{"compound": "Sc₃Co₈Sn", "space_group": "P3m1", "system": "ruthenium dopant on a cobalt site (site 1 of 4), 1/24 substitution", "method": "r²SCAN+rVV10", "remark": "doubtful: it includes the strain energy of another functional's geometry", "substitutional energy [eV]": -0.20}
{"compound": "wolframite-type ScTaO₄", "space_group": "P2/c", "system": "copper dopant on a scandium site, 1/4 substitution", "method": "optB88-vdW", "remark": "doubtful: it includes the strain energy of another functional's geometry", "substitutional energy [eV]": 9.68}
{"compound": "ZrMnZn₄", "space_group": "F-43m", "method": "GGA-PBEsol", "compression modulus [GPa]": 124}
{"compound": "Sc4Cu3AuGa4", "space_group": "Pm", "method": "PET-MAD-S 1.6 (machine-learned potential)", "compression modulus [GPa]": 94}
{"compound": "MgB₇", "space_group": "C2/m", "system": "lead dopant on a boron site (site 2 of 5), 1/56 substitution", "method": "PET-OMat-S (machine-learned potential)", "substitutional energy [eV]": 6.41}
{"compound": "Ba3GeO", "space_group": "Pm-3m", "method": "AM05", "Voigt–Reuss–Hill shear modulus [GPa]": 26.87, "Hill-averaged Young's modulus [GPa]": 66.05, "elastic constant C11 [GPa]": 80.64, "elastic constant C12 [GPa]": 20.66, "elastic constant C44 [GPa]": 24.97, "isotropic Poisson ratio (VRH)": 0.229}
{"compound": "Mg₃ZrAu₂", "space_group": "Pmc2₁", "system": "neutral magnesium vacancy (next to 5 Au and 8 Mg), 24-atom simulation cell, with respect to the elemental phases", "method": "r²SCAN", "remark": "doubtful: it includes the strain energy of another functional's geometry", "E_f [eV]": 0.85}
{"compound": "C49 ZrSi₂", "system": "iron dopant on a silicon site (next to 2 Si and 6 Zr), 1/36 substitution", "method": "r²SCAN", "unit cell dimension a [angstrom]": 3.702, "length of lattice vector b [angstrom]": 14.78, "length of lattice vector c [angstrom]": 3.672, "⟨d⟩ from the doped site to its 8 NNs [angstrom]": 2.712, "volume change per atom [%]": -0.076}
{"compound": "LiSr2CuO4", "space_group": "P4/mmm", "system": "neutral Cu-on-Li antisite, 32-atom cell", "method": "PBEsol+SOC", "remark": "doubtful", "total magnetic moment per cell [μ_B]": 0.222, "largest single-site spin moment (m_max) [μ_B]": 0.081, "largest single-atom μ_orb (magnitude) [μ_B]": 0.018}
{"compound": "LaZn2GaGe", "space_group": "Cmme", "system": "Al substituting for Ge, 1 in 6", "method": "SOGGA", "remark": "doubtful: it includes the strain energy of another functional's geometry", "substitutional energy [eV]": 0.51}
{"compound": "WMn2Ga", "space_group": "Fm-3m", "system": "(110) surface, 8.3 Å film", "method": "mBEEF", "density of electronic states g(E) within roughly 0.2 eV on either side of the Fermi level [states/eV per atom]": 0.738, "spin polarization around the Fermi energy [%]": 5.58, "largest single-site spin moment (m_max) [μ_B]": 3.008}
{"compound": "BaSb₃", "space_group": "C2/m", "system": "silicon dopant on an antimony site (3-fold site), 1/24 substitution", "method": "optB88-vdW", "density of electronic states g(E) within roughly 0.4 eV on either side of the Fermi level [states/eV per atom]": 0.175}
{"compound": "Nb3VB4", "space_group": "Cm", "method": "GGA-PBEsol", "density of electronic states g(E) within roughly 0.4 eV on either side of the Fermi level [states/eV per atom]": 0.282, "enthalpy of mixing ΔH_mix from the Cmcm end members NbB and VB [meV/atom]": 40.12}
{"compound": "Sc₃Cu₃SiGe₂", "space_group": "P-62m", "system": "(10-10) facet, d_slab = 22.2 Å", "method": "LDA", "electron work function [eV]": 3.30}
{"compound": "Ba₅Bi₂OSe", "space_group": "P4/mmm", "system": "antimony dopant on a selenium site, 1/4 substitution", "method": "r²SCAN", "remark": "doubtful", "substitutional energy [eV]": 2.40}
{"compound": "InGa4AlSb6", "space_group": "Cm", "system": "(010) surface, 6.5 Å film", "method": "GGA-PBEsol", "calculated electronic band gap [eV]": 0.54}
{"compound": "Pd₂Cu", "space_group": "I4/mmm", "system": "iron dopant on a copper site, 1/9 substitution", "method": "r²SCAN", "remark": "doubtful", "total magnetic moment per cell [μ_B]": 5.172}
{"compound": "Y₄Zr₃O₁₂", "space_group": "R-3", "method": "HSE", "V/N [Å^3/atom]": 12.9}
{"compound": "Mg₃S₂Se", "space_group": "Cc", "system": "neutral sulfur vacancy (site 2 of 2), 48-atom simulation cell, with respect to the elemental phases", "method": "HSE", "E_f [eV]": 4.57}
{"compound": "Mo₂Ir₃Co₃", "space_group": "P-6m2", "system": "tungsten dopant on a molybdenum site (site 1 of 2), 1/6 substitution", "method": "r²SCAN+rVV10", "density of electronic states g(E) within roughly 0.4 eV on either side of the Fermi level [states/eV per atom]": 0.584, "spin polarization around the Fermi energy [%]": -8.59, "total magnetic moment per cell [μ_B]": 10.77, "largest single-site spin moment (m_max) [μ_B]": 1.450}
{"compound": "InGa₅Te₃Se₃", "space_group": "Cm", "method": "r²SCAN+D3(BJ)", "formation energy from the elements [eV per atom]": -0.52}
{"compound": "MgCd₄Zn₃S₈", "space_group": "Cm", "system": "neutral sulfur vacancy (site 8 of 8), supercell of 32 atoms", "method": "HSE", "avg. 1NN radial relaxation around the defect (+ outward, − inward) [angstrom]": -0.098, "maximum displacement of a host atom from its unrelaxed position [angstrom]": 0.693}
{"compound": "VMnIrNi", "space_group": "Pmmm", "method": "r²SCAN+rVV10", "remark": "doubtful", "density of electronic states g(E) within roughly 0.4 eV on either side of the Fermi level [states/eV per atom]": 0.775, "spin polarization around the Fermi energy [%]": -31.74, "largest single-site spin moment (m_max) [μ_B]": 3.358}
{"compound": "Hf₈Si", "space_group": "I4/mmm", "system": "zirconium dopant on a hafnium site (next to 10 Hf and 2 Si), 1/24 substitution", "method": "OFR2", "remark": "doubtful: it includes the strain energy of another functional's geometry", "substitutional energy [eV]": -0.06}
{"compound": "Ir₃Pt", "space_group": "I4/mmm", "system": "(1 0 0) facet, d_slab = 7.7 Å", "method": "r²SCAN", "average nearest-neighbour interatomic distance [angstrom]": 2.660, "distance between the top and bottom atomic planes of the slab [angstrom]": 5.817, "minimum atomic pair distance r_min [angstrom]": 2.641}
{"compound": "RbSrCl₂Br", "space_group": "P4/mbm", "method": "MVS", "electron effective mass m* [m₀]": 0.43}
{"compound": "RhPd₄", "space_group": "R-3m", "system": "neutral palladium vacancy (next to 9 Pd and 3 Rh), supercell of 35 atoms", "method": "r²SCAN+SOC", "density of electronic states g(E) within roughly 0.4 eV on either side of the Fermi level [states/eV per atom]": 1.576}
{"compound": "V₂NiAu", "space_group": "P4/mmm", "system": "neutral nickel vacancy, supercell of 32 atoms", "method": "vdW-DF-C09", "density of electronic states g(E) within roughly 0.4 eV on either side of the Fermi level [states/eV per atom]": 1.082}
{"compound": "calcite-type ScBO3", "space_group": "R-3c", "method": "r²SCAN", "V/N [Å^3/atom]": 10.0, "experiment": "volume 9.93 Å³/atom (diffraction)"}
{"compound": "In₂SnGeTe₄", "space_group": "P2/m", "system": "antimony dopant on a germanium site, 1/4 substitution", "method": "SCAN+rVV10", "density of electronic states g(E) within roughly 0.4 eV on either side of the Fermi level [states/eV per atom]": 0.396}
{"compound": "HfMn₈Al₃", "space_group": "P3m1", "system": "tin dopant on an aluminum site (next to 3 Al, 1 Hf and 12 Mn), 1/9 substitution", "method": "PET-OMat-S (machine-learned potential)", "substitutional energy [eV]": 1.08}
{"compound": "WAlC₂", "space_group": "P3m1", "system": "neutral aluminum on the carbon site (next to 1 Al and 3 W), supercell of 36 atoms", "method": "GGA-PBEsol", "density of electronic states g(E) within roughly 0.4 eV on either side of the Fermi level [states/eV per atom]": 0.332}